Within r²SCAN, Co4GeB(001) (Pnma, no. 62) is found to have a H adsorption energy (r2SCAN) of -0.64 eV, a Cl adsorption energy (r2SCAN) of -1.51 eV and a difference in adsorption energies (H minus Cl) at the r²SCAN level of 0.87 eV.

Pb5Hf4ZrO15 (R-3, no. 148) was studied in r²SCAN, where its shear modulus equals 23 GPa and its Young's modulus equals 57 GPa.

Experimentally, SrCdB2O5 (C2/c) has a volume of 11.88 Å³/atom (296 K, diffraction). SrCdB2O5 (P21/c, no. 14) was studied in r²SCAN, where its volume per atom equals 12.4 Å3/atom.

Within HSE, CsVF6 (R-3) is found to have a calculated E_g (direct) of 5.23 eV.